Computed values

Sr$_3$In$_7$Ga$_4$ (P-1); DFT (PBEsol); density of electronic states g(E) within roughly 0.4 eV on either side of the Fermi level: 0.353 states/eV per atom
Ni4CuAl3 (P4/mmm); HSE06 hybrid DFT; density of electronic states g(E) within roughly 0.4 eV on either side of the Fermi level: 0.323 states/eV per atom
MnPt5P (P4/mmm); r2SCAN meta-GGA; density of electronic states g(E) within roughly 0.4 eV on either side of the Fermi level: 0.428 states/eV per atom; DOS spin polarization near E$_F$: 22.83 %; highest spin moment of any atom: 4.281 μB; m$_L$ (most magnetic element): 0.021 μB; vs experimental value: ordered moment = 3.051 μB (for Mn, 9 K, powder neutron diffraction)
Y$_2$PdAg (P4/mmm), neutral palladium vacancy (VPd), 32-atom host supercell; r2SCAN+SOC; density of electronic states g(E) within roughly 0.4 eV on either side of the Fermi level: 0.693 states/eV per atom
InGaPSb (P3m1); DFT (PBEsol); density of electronic states g(E) within roughly 0.4 eV on either side of the Fermi level: 0.197 states/eV per atom
Zr$_5$Ru (P4/mmm), substitutional titanium impurity at the zirconium site (TiZr) (site 3 of 3), site fraction 1/20; r2SCAN+SOC; density of electronic states g(E) within roughly 0.4 eV on either side of the Fermi level: 1.081 states/eV per atom
Nb$_3$In (Pm-3n), substitutional mercury impurity at the indium site (HgIn), site fraction 1/8; HSE06 hybrid DFT; density of electronic states g(E) within roughly 0.4 eV on either side of the Fermi level: 1.045 states/eV per atom
Ca4Au3Sb (I4/mmm), neutral Ca vacancy, 32-atom cell; DFT (PBEsol); density of electronic states g(E) within roughly 0.4 eV on either side of the Fermi level: 0.419 states/eV per atom